Q: What does DFT (r2SCAN) give for Zr3RhIr2Sn3 in P-6?
A: The formation energy from the elements is -0.81 eV per atom.

Q: What does HSE06 multiphonon capture (equal parabolas, linear coupling) plus radiative capture give for Al24Ga12N36 doped with zinc?
A: The log₁₀ of the hole capture coefficient C_p is -5.25 cm³/s.

Q: What does DFT (r2SCAN) give for Nd8CdS9F8(001) surface in I4/mmm?
A: The surface energy σ is 0.42 J/m2.

Task: estimate the DFT (r2SCAN) result for ZrOs2 in Fd-3m (NSP calculation).
Answer: volume per atom 16.8 Å3/atom
As measured, ZrOs2 (P63/mmc) has a volume of 16.57 Å³/atom (diffraction).

Q: What does VASP (PBE) give for 0.6-micron-thick Al3GaAs4 with 1E15/cm³ doping?
A: The reverse bias at breakdown is 24.2 V, the log10(J_tunnel) at V_BR is -16.7 A/cm², the electron drift velocity at the breakdown field is 0.626 10⁷ cm/s and the electric field F at α_h = 10⁴ cm⁻¹ is 0.408 MV/cm.

Q: What does hybrid DFT (HSE06) give for potassium cadmium trichloride in Pnma?
A: The theoretical smallest direct gap is 5.23 eV.

Task: estimate the Quantum ESPRESSO (PBE, equivalent core) result for the H–Si–CH2–Si–Cl surface dimer.
Answer: right-atom Si 2p core level shift 1.11 eV

Q: What does DFT (r2SCAN) give for the (0001) surface of YAl2Si2 in P-3m1?
A: The workfunction is 4.20 eV.

Q: What does DFT (r2SCAN) give for Ba2CuSi in R3m?
A: The formation energy from the elements is -0.32 eV per atom.

Q: What does DFT (r2SCAN) give for tetragonal LiYO2?
A: The density is 4.16 g/cm^3, the energy above the convex hull of competing phases is 30 meV per atom and the atomisation energy per atom is 5.98 eV per atom.
As measured, LiYO2 (phase not stated) has a density of 4.12 g/cm³.

Task: estimate the r2SCAN+rVV10 result for silver metasilicate(011) surface in P212121.
Answer: E_vac − E_CBM (semilocal DFT) 4.43 eV and ionisation energy I at the semilocal level 5.41 eV

Q: What does our DFT code (r2SCAN) give for 675 °C-annealed WS2 with a MoS2 content of 25% and tantalum doping of 10^20.62 cm⁻³ (growth conditions: 1100 °C, anion share 1, 10^−4 bar hydrogen) (remark: hydrogen from H2 or its compound with the anion, whichever gives it the lower chemical potential; an upper limit)?
A: The log10 of the number of compensating elementary charges per cm³ is 12.

Task: estimate the DFT (r2SCAN) result for Sc3Si2 in P4/mbm (remark: the magnetic order is undecided).
Answer: highest magnetic moment on any atom 0.14 μ_B, magnetisation μ_0M 0.07 T, absolute spin polarisation at the Fermi level 9 % and energy of the lowest non-ferromagnetic order relative to the ferromagnetic state 2 meV per magnetic atom

Q: What does PBE hop and exchange barriers with kinetic Monte Carlo give for palladium deposited at 50 monolayers per second on the (100) face of palladium at 600 K?
A: The fraction of atoms intermixed into the seed by exchange is 0.0 %.

Q: What does r2SCAN+rVV10 give for barium disulfide in C2/c?
A: The volume per atom is 29.2 Å3/atom.
In the lab, BaS2 (C2/c) shows a volume of 29.04 Å³/atom (diffraction).

Q: What does DFT (r2SCAN) give for potassium zirconate in P63/mcm?
A: The density is 3.93 g/cm^3 and the atomisation energy per atom is 5.35 eV per atom.
As measured, K2ZrO3 (Pnma) has a density of 3.3 g/cm³ (single crystal, X-ray density, X-ray diffraction).